Simulation summary

[PBEsol] Pd-Pt-Ag-Zn compound PdPtAgZn in I4/mmm, tetragonal: heat of formation = -0.32 eV/atom
[HSE06] Sc2O3 in Immm: heat of formation = -3.69 eV/atom [measured: Sc2O3 (Ia-3): formation enthalpy = -455.4 kcal/mol (298 K)]
[r2SCAN] BaAcO2I in I4mm: direction-averaged optical dielectric constant = 3.917, n_∞ (orientational average) = 1.979, birefringence (n_e − n_o) = -0.099
[r2SCAN] Sc₂InYN₄ (scandium indium yttrium nitride) in Cmmm, orthorhombic: mean atomic volume = 12.6 Å³/atom
[BLYP] MnPt5Fe2 in I4/mmm (remark: not the ground state; doubtful: it includes the strain energy of another functional's geometry): heat of formation = -0.20 eV/atom
[HSEsol+SOC] Pt3Zn in Cmmm: mean atomic volume = 14.4 Å³/atom [measured: Pt3Zn (Pm-3m): volume = 14.75 Å³/atom (diffraction)]
[PET-OMAD-S (machine-learned potential)] RuGe in Pnma: mean atomic volume = 14.4 Å³/atom
[HSE06] In4Cu4BiSb3 in P-43m: frequency of the lowest Γ-point optical mode (negative values denote imaginary frequencies) = 51.50 1/cm
[HSE06] Ba₃La₄O₉ (barium lanthanum oxide) in R32, rhombohedral: computed band-gap energy = 4.39 eV
[PET-OMAD-S (machine-learned potential)] ZrSiC₂ in Cm, monoclinic (remark: without LO-TO splitting): top zone-centre optical mode = 851 1/cm
[r2SCAN] Pd-Tl compound Pd₂Tl₃ in P-3m1, trigonal: frequency of the lowest Γ-point optical mode (negative values denote imaginary frequencies) = 57.30 1/cm
[r2SCAN] manganese(II) oxide in Cmc2₁, orthorhombic: computed band-gap energy = 0.65 eV [measured: MnO (Fm-3m): band gap = 3.7 eV]
[HSE06] Al6PAs2Sb3 in P3m1: computed min. direct gap = 1.142 eV, directionally averaged hole effective mass (harmonic mean) = 0.274 m_0
[PBEsol] La-Ni-Zn compound La₂NiZn in Amm2, orthorhombic, (001) in-plane biaxial strain of +3%: frequency of the lowest Γ-point optical mode (negative values denote imaginary frequencies) = 36.50 1/cm
[r2SCAN] Rb2CrCl4 in I4/mmm: mean atomic volume = 28.8 Å³/atom [measured: volume = 29.78 Å³/atom (diffraction)]
[r2SCAN] ScInSe₂ (scandium indium selenide) in R-3m, rhombohedral: heat of formation = -1.37 eV/atom
[LDA] Ta6CN2 in P-31m: electronic density of states near the Fermi level (within about 0.2 eV) = 0.314 states/eV per atom
[r2SCAN] Ba2IrCu in Amm2: incompressibility = 34 GPa
[PBEsol] Cr3Si-type Nb₃Rh, (111) in-plane biaxial strain of +2%: frequency of the lowest Γ-point optical mode (negative values denote imaginary frequencies) = 101.2 1/cm
[LDA] WCo2Ni in I4/mmm: electronic density of states near the Fermi level (within about 0.2 eV) = 1.135 states/eV per atom, ⟨v_F⟩ = 2.272 10⁵ m/s
[MS-PBEl] ScKS2 in R-3m: heat of formation = -1.82 eV/atom
[r2SCAN+D3(BJ)] ThOHBr in R-3m, rhombohedral, with the lattice vectors of ThOHCl: mean NN distance = 2.457 Å, average Br-site bond length (7 nearest neighbors) = 3.036 Å
[PBEsol] CsLi₂TeI in I4mm, tetragonal: Voigt–Reuss–Hill shear modulus = 9.00 GPa, polycrystalline Young's modulus (Hill) = 22.39 GPa, C11 = 32.03 GPa, C12 = 5.30 GPa, C13 = 9.27 GPa
[HSE06] Mg-Pd-Cu compound MgPd₂Cu in Fm-3m, cubic: incompressibility = 123 GPa
[r2SCAN-L] chalcopyrite zinc germanium arsenide: heat of formation = -0.20 eV/atom [measured: formation enthalpy = -73.2 kJ/mol]
[PBEsol] SrPdAlSi2 in I-4m2: frequency of the lowest Γ-point optical mode (negative values denote imaginary frequencies) = 83.81 1/cm, ρ_ph(300 K) in the ab plane = 14.97 micro-ohm cm, phonon-induced electrical resistivity in the c direction at 300 K = 23.05 micro-ohm cm, electron-phonon interaction constant lambda = 0.278, electron mean free path (EMFP) at 300 K = 12.83 nm
[r2SCAN] C54 TiGe2 in Fddd, +0.5% biaxial strain in the (001) plane: computed band-gap energy = 0.00 eV [measured: unstrained TiGe2 (Fddd): band gap = 0 eV (metallic, no gap)]
[PBEsol] CoAs2 in P21/c, -1% uniaxial strain along [010]: frequency of the lowest Γ-point optical mode (negative values denote imaginary frequencies) = 102.0 1/cm, orientation-averaged phonon thermal conductivity at 300 K = 28.56 W/m·K, mean phonon thermal conductivity κ_ph at 300 K, excluding phonon-isotope scattering = 28.56 W/m·K [measured: unstrained CoAs2 (P21/c): thermal conductivity = 11.7 W/(m K) (polycrystal, 300 K, total thermal conductivity)]
[HSE06] NaIrF₆ (sodium iridium fluoride) in R-3, rhombohedral, uniaxial [1-100] strain of -1.5%: magnetic moment per atom = 0.25 μ_B/atom
[HSE06] Zn2SnGeN4 in I-4: computed min. direct gap = 2.027 eV
[HSE06] Zr-Ag-In compound Zr₂AgIn in Cmmm, orthorhombic, with the lattice vectors of Zr₂ZnIn: electronic density of states near the Fermi level (within about 0.2 eV) = 0.748 states/eV per atom, ⟨v_F⟩ = 4.577 10⁵ m/s
[r2SCAN+rVV10] Ca2RuNi2 in Immm: heat of formation = 0.00 eV/atom